Calculated properties

Within AM05, Al$_3$Ni$_2$ in I4/mmm is found to have a volume of 12.5 Å³/atom. InGe2 in I4/mmm was studied in HSE06 (remark: doubtful: it relaxed to a cell whose proportions differ from the given one's by over 8%), where its volume equals 21.3 Å³/atom. orthorhombic tridymite (O$_2$Si) in C222$_1$ was studied in r2SCAN, where its volume equals 14.9 Å³/atom. In experiments on it, the volume is 15.08 Å³/atom (diffraction). GeMn$_2$Rh$_3$ in P$\bar{3}$m1 was studied in PBEsol, where its volume equals 13.5 Å³/atom. Ca2SnI6 in R-3m was studied in r2SCAN+rVV10, where its volume equals 40.7 Å³/atom. Co$_3$Nb$_4$Ni in Amm2 was studied in PBEsol, where its volume equals 13.8 Å³/atom. Within PBEsol, La$_2$NiPt in Pmc2$_1$ is found to have a volume of 23.1 Å³/atom. MgO$_6$Sn$_5$ in P4mm (at 1.5 GPa) was studied in PET-MAD-S 1.6+D3(BJ) (machine-learned potential) (remark: doubtful: the cell isn't fully relaxed), where its volume equals 16.7 Å³/atom. Within r2SCAN, SnZr$_2$ in P6$_3$/mmc is found to have a volume of 22.1 Å³/atom. Cd$_5$Hg$_3$S$_7$Se in P3m1 was studied in PET-MAD-S 1.6 (machine-learned potential), where its volume equals 26.1 Å³/atom. Within r2SCAN, Mn$_5$Te$_4$ in I4/m (spins ferromagnetic) is found to have a volume of 24.9 Å³/atom. Co$_6$NiPt in C2/m (-2.4% uniaxial strain along [100]) was studied in PET-OMat-S (machine-learned potential), where its volume equals 11.4 Å³/atom. AuCuO$_4$Sr$_2$ in C2/m was studied in LDA, where its volume equals 14.2 Å³/atom. Within TPSS, ScTiTaO6 in P-31c is found to have a volume of 11.6 Å³/atom. Ti2Nb2CrN5 in R-3m (R-3m order with 29% unlike pairs) was studied in PBEsol, where its volume equals 9.6 Å³/atom. Within rVV10, C6H16I2N2Pd in C2/c (at 2 GPa) is found to have a volume of 9.8 Å³/atom. When C6H16I2N2Pd (C2/c) at ambient pressure is measured, the volume is 10.84 Å³/atom (100 K, diffraction). Al$_3$GaMg$_2$O$_8$ in R3m (-1.2% biaxial strain in the (10-10) plane) was studied in r2SCAN, where its volume equals 9.4 Å³/atom. Within HSE06, FeIKO$_6$ in P312 (at 5 GPa) is found to have a volume of 13.4 Å³/atom. Au$_7$HfPt in Imm2 was studied in r2SCAN+SOC, where its volume equals 17.4 Å³/atom. AgAlSTe in C2 (I212121 order) was studied in PBEsol, where its volume equals 24.9 Å³/atom. Fe$_3$NiZr$_2$ in R$\bar{3}$m was studied in HSE06 (remark: not the ground state; doubtful), where its volume equals 15.7 Å³/atom. Within HSE06, CdHg$_2$Mg$_2$Te$_5$ in C222$_1$ is found to have a volume of 34.7 Å³/atom. Within PBEsol, Ge4S2SeTe in R3m (R3m order with 30% unlike pairs) (remark: doubtful: it relaxed to a cell whose proportions differ from the given one's by over 8%) is found to have a volume of 21.6 Å³/atom. ceria (CeO$_2$) in Fm$\bar{3}$m was studied in PBEsol, where its volume equals 13.1 Å³/atom. As measured, it has a volume of 13.18 Å³/atom (298 K, diffraction). Cd$_3$Mg$_2$Se$_5$ in Imm2 was studied in r2SCAN, where its volume equals 27.8 Å³/atom. Al$_3$As$_2$B$_2$Sb$_3$ in R3m was studied in PET-MAD-S 1.6 (machine-learned potential), where its volume equals 22.5 Å³/atom. Within LDA, AgNi$_4$Se$_8$ in F$\bar{4}$3m (+2.4% uniaxial strain along [111]) is found to have a volume of 19.3 Å³/atom. Within optB88-vdW, Hf3ZrO8 in P-4m2 is found to have a volume of 11.3 Å³/atom. MgRuCuZn in Pmmm (+3.6% biaxial strain in the (001) plane) was studied in r2SCAN, where its volume equals 14.2 Å³/atom. Te$_8$Ti$_5$ in C2/m was studied in PBEsol, where its volume equals 24.5 Å³/atom. LuOPV in Pmma (-1% biaxial strain in the (100) plane) was studied in HSEsol, where its volume equals 16.4 Å³/atom. GaS in R$\bar{3}$m (+1% biaxial strain in the (10-10) plane) was studied in rev-vdW-DF2, where its volume equals 22.2 Å³/atom. In the lab, unstrained GaS (P63/mmc) shows a volume of 21.57 Å³/atom (diffraction).